{"compound": "KNdSe2", "space_group": "R-3m", "method": "SevenNet-0 (machine-learned potential)", "remark": "not the ground state", "formation energy [eV per atom]": -1.77}
{"compound": "GeSc2S4", "space_group": "#12", "system": "in the GeIn2S4 lattice", "method": "r2SCAN", "calculated band gap [eV]": 0.89}
{"compound": "ordered PbCdS1.5Se0.5", "space_group": "#25", "method": "HSE06", "calculated band gap [eV]": 1.73}
{"compound": "La3YAu4Ge4", "space_group": "#12", "method": "PET-OMat-S (machine-learned potential)", "volume [Å³ per atom]": 23.5}
{"compound": "Hg2Be3S4Se", "space_group": "#119", "method": "r2SCAN", "remark": "without LO-TO splitting", "highest zone-center phonon [cm⁻¹]": 582}
{"compound": "BaZrO3", "space_group": "#140", "method": "PET-MAD-S 1.6 (machine-learned potential)", "volume [Å³ per atom]": 14.8, "experimental value": "BaZrO3 (Pm-3m): volume 14.73 Å³/atom (diffraction)"}
{"compound": "Li6LaSc", "space_group": "P4/mmm", "system": "on the lattice of Mg6LaSc", "method": "PBEsol", "density of states within about 0.2 eV of the Fermi level [states/eV per atom]": 1.403}
{"compound": "AuRhS2", "space_group": "#194", "method": "N12", "elastic constant C13 [GPa]": 97.33, "elastic constant C33 [GPa]": 319.7, "elastic constant C44 [GPa]": 19.59, "Poisson's ratio (Hill average)": 0.363, "longitudinal speed of sound in a polycrystal [km/s]": 4.474, "transverse speed of sound in a polycrystal [km/s]": 2.075}
{"compound": "Li5MnPt6", "space_group": "Immm", "system": "no spin", "method": "r2SCAN", "remark": "doubtful: it includes the strain energy of another functional's geometry", "energy relative to the ferromagnetic start [meV per Mn atom]": 2127}
{"compound": "DyFe3B2", "space_group": "#191", "system": "under +4.5% shear between [11-20] and [0001]", "method": "r2SCAN", "remark": "doubtful: a reported test of magnetic order or of stability may not show what is said of it", "magnetic moment [μB per atom]": 1.52}
{"compound": "ordered LaAgAl0.5In0.5Ga2", "space_group": "#25", "method": "HSE06", "calculated band gap [eV]": 0.00}
{"compound": "ordered Ga0.75Al0.25Se0.625S0.375", "space_group": "#156", "system": "3 GPa", "method": "HSE06+D3", "lattice constant a [Å]": 3.630, "lattice constant c [Å]": 30.64, "density [g/cm³]": 4.573, "mean distance to the nearest neighbour [Å]": 2.380, "shortest distance from Al to its first shell of neighbours [Å]": 2.311, "longest distance from Al to its first shell of neighbours [Å]": 2.476}